Simulation summary

compound	symmetry	case	theory	remark	result	experiment
Cs2AuCuTeSe	C2/m	2 + 2 superlattice	PET-OMat-S+D3(BJ) (machine-learned potential)	-	polycrystalline shear modulus in the Voigt-Reuss-Hill approximation 5.56 GPa; Hill-averaged Young's modulus 14.86 GPa; Poisson's ratio (Hill) 0.335; longitudinal sound speed in the polycrystalline material 2.085 km/s; polycrystalline shear wave velocity 1.038 km/s; ΘD (elastic) 102.0 K	-
CrHfCN	Pmma	2 + 2 superlattice	PBEsol	-	polycrystalline shear modulus in the Voigt-Reuss-Hill approximation 162.2 GPa; Hill-averaged Young's modulus 398.6 GPa; Poisson's ratio (Hill) 0.229; longitudinal sound speed in the polycrystalline material 6.700 km/s; polycrystalline shear wave velocity 3.974 km/s; ΘD (elastic) 601.0 K	-
orthorhombic TiAg₃	Pmmn	-	EAM (force field)	-	polycrystalline shear modulus in the Voigt-Reuss-Hill approximation 32.30 GPa; Hill-averaged Young's modulus 88.24 GPa; maximum phonon frequency at Γ (simulation cell) 213.8 cm^-1; Poisson's ratio (Hill) 0.366; longitudinal sound speed in the polycrystalline material 4.148 km/s; polycrystalline shear wave velocity 1.907 km/s	-
Sr2Li2BiSbTe6	P-1	2 + 2 superlattice	PET-OMAD-S (machine-learned potential)	-	polycrystalline shear modulus in the Voigt-Reuss-Hill approximation 15.59 GPa; Hill-averaged Young's modulus 39.99 GPa; Poisson's ratio (Hill) 0.283; longitudinal sound speed in the polycrystalline material 3.017 km/s; polycrystalline shear wave velocity 1.661 km/s; ΘD (elastic) 174.5 K	-
monoclinic CoPdB₂	P2₁/c	2:2 superlattice	PET-OMat-S (machine-learned potential)	-	polycrystalline shear modulus in the Voigt-Reuss-Hill approximation 66.71 GPa; Hill-averaged Young's modulus 183.9 GPa; Poisson's ratio (Hill) 0.378; longitudinal sound speed in the polycrystalline material 6.341 km/s; polycrystalline shear wave velocity 2.808 km/s; ΘD (elastic) 450.7 K	-
tetragonal CrCo₂Ru	I4̄m2	-	MACE-MPA-0 (machine-learned potential)	-	polycrystalline shear modulus in the Voigt-Reuss-Hill approximation 122.5 GPa; Hill-averaged Young's modulus 310.8 GPa; elastic stiffness constant C11 334.9 GPa; elastic stiffness constant C12 178.9 GPa; elastic stiffness constant C13 157.6 GPa; elastic stiffness constant C33 354.2 GPa	-
tetragonal HfTiCo₂Pd₂In₂	P4mm	1:1 superlattice	PET-OMat-S (machine-learned potential)	-	polycrystalline shear modulus in the Voigt-Reuss-Hill approximation 43.16 GPa; Hill-averaged Young's modulus 117.5 GPa; maximum phonon frequency at Γ (simulation cell) 218.4 cm^-1; Poisson's ratio (Hill) 0.361; longitudinal sound speed in the polycrystalline material 4.406 km/s; polycrystalline shear wave velocity 2.055 km/s	-
orthorhombic Yb₂PdPtSb₂	Pmn2₁	2:2 superlattice	SevenNet-l3i5 (machine-learned potential)	-	polycrystalline shear modulus in the Voigt-Reuss-Hill approximation 25.77 GPa; Hill-averaged Young's modulus 69.30 GPa; Poisson's ratio (Hill) 0.345; longitudinal sound speed in the polycrystalline material 3.269 km/s; polycrystalline shear wave velocity 1.592 km/s; ΘD (elastic) 183.9 K	-
CoNiAu2Cu2In2	P-4m2	1 + 1 superlattice	MACE-MPA-0 (machine-learned potential)	not the ground state; doubtful: it relaxed to a cell whose proportions differ from the given one's by over 8%	polycrystalline shear modulus in the Voigt-Reuss-Hill approximation 26.77 GPa; Hill-averaged Young's modulus 75.16 GPa; maximum phonon frequency at Γ (simulation cell) 186.6 cm^-1; Poisson's ratio (Hill) 0.404; longitudinal sound speed in the polycrystalline material 3.760 km/s; polycrystalline shear wave velocity 1.510 km/s	-
trigonal Cs₂MoI₃Br₃	P3̄m1	2:2 superlattice	PET-OMat-S (machine-learned potential)	-	polycrystalline shear modulus in the Voigt-Reuss-Hill approximation 2.04 GPa; Hill-averaged Young's modulus 5.42 GPa; elastic stiffness constant C11 16.11 GPa; elastic stiffness constant C12 6.43 GPa; elastic stiffness constant C13 0.63 GPa; elastic stiffness constant C33 6.72 GPa	-
Mn3Fe3Ge2	Pmmm	1 + 1 superlattice	PET-OMat-S (machine-learned potential)	-	polycrystalline shear modulus in the Voigt-Reuss-Hill approximation 87.71 GPa; Hill-averaged Young's modulus 229.0 GPa; Poisson's ratio (Hill) 0.305; longitudinal sound speed in the polycrystalline material 6.042 km/s; polycrystalline shear wave velocity 3.200 km/s; ΘD (elastic) 470.7 K	-
orthorhombic Nb₂SeS	Pmm2	1:1 superlattice	PET-OMat-S (machine-learned potential)	-	polycrystalline shear modulus in the Voigt-Reuss-Hill approximation 71.77 GPa; Hill-averaged Young's modulus 183.9 GPa; Poisson's ratio (Hill) 0.281; longitudinal sound speed in the polycrystalline material 5.707 km/s; polycrystalline shear wave velocity 3.149 km/s; ΘD (elastic) 406.1 K	-
tetragonal LaNbVSi₂C	P4/mmm	1:1 superlattice	MACE-MPA-0 (machine-learned potential)	-	polycrystalline shear modulus in the Voigt-Reuss-Hill approximation 78.37 GPa; Hill-averaged Young's modulus 198.6 GPa; elastic stiffness constant C11 282.9 GPa; elastic stiffness constant C12 109.1 GPa; elastic stiffness constant C13 76.61 GPa; elastic stiffness constant C33 209.1 GPa	-
ScGaNb2O8	P2	1 + 1 superlattice	MACE-MPA-0 (machine-learned potential)	-	polycrystalline shear modulus in the Voigt-Reuss-Hill approximation 59.15 GPa; Hill-averaged Young's modulus 158.7 GPa; maximum phonon frequency at Γ (simulation cell) 781.5 cm^-1; Poisson's ratio (Hill) 0.342; longitudinal sound speed in the polycrystalline material 6.938 km/s; polycrystalline shear wave velocity 3.402 km/s	-
tetragonal MoWFe₂Pt₄	P4/mmm	1:1 superlattice	EAM (force field)	-	polycrystalline shear modulus in the Voigt-Reuss-Hill approximation 49.87 GPa; Hill-averaged Young's modulus 138.1 GPa; elastic stiffness constant C11 315.0 GPa; elastic stiffness constant C12 119.5 GPa; elastic stiffness constant C13 179.6 GPa; elastic stiffness constant C33 218.0 GPa	-
orthorhombic MoWBC₂	Pmm2	2:2 superlattice	PET-MAD-S 1.6 (machine-learned potential)	-	polycrystalline shear modulus in the Voigt-Reuss-Hill approximation 130.7 GPa; Hill-averaged Young's modulus 345.4 GPa; Poisson's ratio (Hill) 0.321; longitudinal sound speed in the polycrystalline material 6.619 km/s; polycrystalline shear wave velocity 3.398 km/s; ΘD (elastic) 540.2 K	-
Ca3MgN	Pm-3m	-	PET-MAD-S 1.6 (machine-learned potential)	-	polycrystalline shear modulus in the Voigt-Reuss-Hill approximation 26.72 GPa; Hill-averaged Young's modulus 65.46 GPa; elastic stiffness constant C11 73.18 GPa; elastic stiffness constant C12 22.90 GPa; elastic stiffness constant C44 27.83 GPa; Poisson's ratio (Hill) 0.225	-
zincblende mercury selenide	-	-	LDA	-	polycrystalline shear modulus in the Voigt-Reuss-Hill approximation 14.86 GPa; Hill-averaged Young's modulus 41.06 GPa; elastic stiffness constant C11 67.84 GPa; elastic stiffness constant C12 52.42 GPa; elastic stiffness constant C44 23.03 GPa; Poisson's ratio (Hill) 0.381	shear modulus = 14.8 GPa (isotropic average of measured elastic constants), C11 = 59.5 GPa (single crystal, 298 K), C12 = 51 GPa (single crystal), C44 = 22.7 GPa (ultrasonic wave velocities), Poisson's ratio = 0.361 (isotropic average of measured elastic constants)
tetragonal BaPtInGe₂	I4mm	-	PET-MAD-S 1.6 (machine-learned potential)	-	polycrystalline shear modulus in the Voigt-Reuss-Hill approximation 33.88 GPa; Hill-averaged Young's modulus 88.56 GPa; elastic stiffness constant C11 125.3 GPa; elastic stiffness constant C12 50.21 GPa; elastic stiffness constant C13 53.66 GPa; elastic stiffness constant C33 123.0 GPa	-
monoclinic Sb₃TeS	P2/m	1:1 superlattice	PET-OMat-S (machine-learned potential)	-	polycrystalline shear modulus in the Voigt-Reuss-Hill approximation 14.45 GPa; Hill-averaged Young's modulus 38.68 GPa; Poisson's ratio (Hill) 0.338; longitudinal sound speed in the polycrystalline material 3.156 km/s; polycrystalline shear wave velocity 1.561 km/s; ΘD (elastic) 169.0 K	-
monoclinic Sr₂Ni₄GaGe	P2₁/m	2:2 superlattice	PET-OMat-S (machine-learned potential)	-	polycrystalline shear modulus in the Voigt-Reuss-Hill approximation 24.88 GPa; Hill-averaged Young's modulus 65.16 GPa; Poisson's ratio (Hill) 0.309; longitudinal sound speed in the polycrystalline material 3.914 km/s; polycrystalline shear wave velocity 2.056 km/s; ΘD (elastic) 254.4 K	-
orthorhombic BaPt₂CuAgAu	Cccm	1:1 superlattice	PET-OMAD-S (machine-learned potential)	-	polycrystalline shear modulus in the Voigt-Reuss-Hill approximation 41.21 GPa; Hill-averaged Young's modulus 109.5 GPa; maximum phonon frequency at Γ (simulation cell) 208.4 cm^-1; Poisson's ratio (Hill) 0.329; longitudinal sound speed in the polycrystalline material 3.555 km/s; polycrystalline shear wave velocity 1.796 km/s	-
tetragonal Ti₂TaNbBi₂	P4mm	1:1 superlattice	SevenNet-0 (machine-learned potential)	-	polycrystalline shear modulus in the Voigt-Reuss-Hill approximation 36.84 GPa; Hill-averaged Young's modulus 99.20 GPa; maximum phonon frequency at Γ (simulation cell) 184.3 cm^-1; Poisson's ratio (Hill) 0.346; longitudinal sound speed in the polycrystalline material 3.803 km/s; polycrystalline shear wave velocity 1.845 km/s	-
orthorhombic Co₂PtNi₃	Amm2	-	SevenNet-0 (machine-learned potential)	-	polycrystalline shear modulus in the Voigt-Reuss-Hill approximation 73.25 GPa; Hill-averaged Young's modulus 199.0 GPa; Poisson's ratio (Hill) 0.358; longitudinal sound speed in the polycrystalline material 5.368 km/s; polycrystalline shear wave velocity 2.522 km/s; ΘD (elastic) 371.7 K	-
tetragonal Pd₂AlGa	P4/mmm	1:1 superlattice	PET-OMat-S (machine-learned potential)	-	polycrystalline shear modulus in the Voigt-Reuss-Hill approximation 35.82 GPa; Hill-averaged Young's modulus 98.68 GPa; Poisson's ratio (Hill) 0.378; longitudinal sound speed in the polycrystalline material 4.588 km/s; polycrystalline shear wave velocity 2.035 km/s; ΘD (elastic) 278.1 K	-
Cu3FeSe2S2	Cmm2	1 + 1 superlattice	PBEsol	-	polycrystalline shear modulus in the Voigt-Reuss-Hill approximation 20.29 GPa; Hill-averaged Young's modulus 52.03 GPa; maximum phonon frequency at Γ (simulation cell) 346.7 cm^-1; Poisson's ratio (Hill) 0.282; longitudinal sound speed in the polycrystalline material 3.622 km/s; polycrystalline shear wave velocity 1.994 km/s	-
trigonal BaGaBi	P3m1	-	SevenNet-0+D3(BJ) (machine-learned potential)	doubtful: it relaxed to a cell whose proportions differ from the given one's by over 8%	polycrystalline shear modulus in the Voigt-Reuss-Hill approximation 8.91 GPa; Hill-averaged Young's modulus 24.46 GPa; elastic stiffness constant C11 43.14 GPa; elastic stiffness constant C12 26.93 GPa; elastic stiffness constant C13 26.40 GPa; elastic stiffness constant C33 43.66 GPa	-
tetragonal SrGeN	P4/nmm	-	MACE-MPA-0 (machine-learned potential)	-	polycrystalline shear modulus in the Voigt-Reuss-Hill approximation 27.75 GPa; Hill-averaged Young's modulus 71.35 GPa; elastic stiffness constant C11 88.25 GPa; elastic stiffness constant C12 29.26 GPa; elastic stiffness constant C13 30.74 GPa; elastic stiffness constant C33 157.5 GPa	-
rutile SnO2	P42/mnm	-	rigid-ion Morse (force field)	-	polycrystalline shear modulus in the Voigt-Reuss-Hill approximation 116.7 GPa; Hill-averaged Young's modulus 296.1 GPa; elastic stiffness constant C11 302.1 GPa; elastic stiffness constant C12 188.0 GPa; elastic stiffness constant C13 131.3 GPa; elastic stiffness constant C33 421.6 GPa	shear modulus = 101.7 GPa, Young's modulus = 230 GPa (typical, dense ceramic), C11 = 261.7 GPa (cassiterite (rutile structure), 298 K), C12 = 177.2 GPa (single crystal), C13 = 156 GPa (single crystal, ultrasonic pulse superposition), C33 = 449.6 GPa (single crystal)
tetragonal CoSnPb	P4/mbm	1:1 superlattice	SevenNet-0 (machine-learned potential)	-	polycrystalline shear modulus in the Voigt-Reuss-Hill approximation 17.83 GPa; Hill-averaged Young's modulus 48.74 GPa; Poisson's ratio (Hill) 0.367; longitudinal sound speed in the polycrystalline material 2.865 km/s; polycrystalline shear wave velocity 1.313 km/s; ΘD (elastic) 160.7 K	-
orthorhombic SrCaGe₂O₆	Pmma	2:2 superlattice	rigid-ion Morse (force field)	-	polycrystalline shear modulus in the Voigt-Reuss-Hill approximation 116.0 GPa; Hill-averaged Young's modulus 293.3 GPa; Poisson's ratio (Hill) 0.264; longitudinal sound speed in the polycrystalline material 8.013 km/s; polycrystalline shear wave velocity 4.536 km/s; ΘD (elastic) 678.0 K	-
tetragonal LaSmMn₂Ga₂	P4mm	1:1 superlattice	SevenNet-l3i5 (machine-learned potential)	-	polycrystalline shear modulus in the Voigt-Reuss-Hill approximation 14.52 GPa; Hill-averaged Young's modulus 39.26 GPa; maximum phonon frequency at Γ (simulation cell) 203.3 cm^-1; Poisson's ratio (Hill) 0.352; longitudinal sound speed in the polycrystalline material 3.062 km/s; polycrystalline shear wave velocity 1.463 km/s	-